lithium niobium tantalum oxide (Li2NbTaO6) [R-3], R-3 site ordering, fraction of unlike pairs = 100% / DFT-PBE / density: 5.544 g/cm³ / mean distance to the nearest neighbour: 1.960 Å / lattice constant a: 5.250 Å / lattice constant c: 28.89 Å
platinum palladium nickel germanide (Pt2PdNiGe4) [Pm], at 1.5 GPa / optB88-vdW / calculated band gap: 0.00 eV
Y3CuS3TeSe [P-6], with the lattice vectors of NaY3S3TeSe / DFT-r2SCAN / calculated band gap: 1.55 eV
Al2NP [R3m], +1.5% biaxial strain in the (0001) plane / DFT (LDA) / lowest optical phonon at the zone centre (negative if imaginary): 150.7 cm⁻¹
Bi2SbGaTe6 [Cm], (100) plane strained biaxially by +1.5% / DFT (LDA) (remark: doubtful) / density of states within about 0.2 eV of the Fermi level: 0.130 states/eV per atom
ordered Hf0.5Zr0.5O2 [R-3m], with the lattice vectors of HfTiO4 / vdW-DF / mean electron effective mass: 0.81 electron masses
MgCeLuGe2 [Cmmm] / DFT-PBEsol / calculated band gap: 0.00 eV
mixed-valence perovskite AuCsI3 / DFT-PBE / volume: 44.9 Å³ per atom [measured: volume = 41.49 Å³/atom (297 K, diffraction)]
Cu3HgC [Pm-3m] / PW91 / density of states within about 0.2 eV of the Fermi level: 0.290 states/eV per atom
Ca2SbH [P-6m2], at 6 GPa / optB88-vdW / calculated band gap: 1.41 eV
V2WMoTe8 [P3m1] / rev-vdW-DF2 / formation energy: -0.22 eV per atom
Heusler InAg2Li / DFT-r2SCAN (remark: without LO-TO splitting) / highest zone-center phonon frequency: 294 cm⁻¹
InSbTe3 [R3m], [11-20] axis strained uniaxially by +1% / PBE+D3(BJ) / mean transverse strain: -0.360 %
SiGe [Ama2], +0.8% uniaxial strain along [100] / PET-MAD-S 1.6 (machine-learned potential) / energy relative to the unstrained cell: 0.518 meV/atom / uniaxial stress, positive in tension: 0.967 GPa
Fe-Co-Ni compound Fe4Co3Ni [P4/mmm], strained +1.12% in shear between [100] and [001] / DFT (LDA) / density of states within about 0.2 eV of the Fermi level: 1.064 states/eV per atom / spin polarisation near the Fermi level: -72.60 % / largest spin moment on one atom: 2.659 μB
tantalum titanium vanadium carbide (Ta2TiVC4) [C2/m] / DFT-PBE / volume: 10.4 Å³ per atom
Ag3Ca3PAs2 [P-6], (0001) plane strained biaxially by -1.2% / r²SCAN+D3(BJ)-ATM / energy relative to the unstrained cell: 2.514 meV/atom / mean in-plane stress, positive in tension: -1.665 GPa
Sn2TeO5 [C2/c] / LAK (remark: doubtful: it includes the strain energy of another functional's geometry) / formation energy: -1.28 eV per atom
ordered InSb0.2As0.8 [I-4m2] / DFT-PBEsol / volume: 29.4 Å³ per atom
AlIn3NSb3 [R3m], -1.2% biaxial strain in the (0001) plane / DFT-PBEsol / volume: 26.6 Å³ per atom
indium phosphide (InP), strained +2.4% in shear between [110] and [001] / DFT-PBEsol / energy relative to the unstrained cell: 2.000 meV/atom / shear stress: 1.053 GPa
ruthenium iridium nickel silicide (RuIr2Ni3Si3) [Amm2] / DFT-PBEsol / volume: 11.9 Å³ per atom
MnFePtPd [P4mm], on the lattice of MnFePtNi / DFT-PBEsol / density of states within about 0.4 eV of the Fermi level: 0.974 states/eV per atom / largest spin moment on one atom: 3.376 μB
ScNbO4 [P-4m2], at 8 GPa / DFT (LDA) / hole mass (harmonic mean over directions): 1.213 m_e